formula	space group	system	method	calculated smallest direct gap [eV]	experiment
ordered Mg0.25Zn0.75O	Cm	-	r2SCAN meta-GGA	1.803	Mg0.25Zn0.75O (alloy, wurtzite, P63mc): band gap 3.8 eV (film, 300 K, optical absorption)
tin germanide (SnGe2)	P3m1	(11-20) slab, d_slab = 8.5 Å, hydrogen termination	WC	0.884	-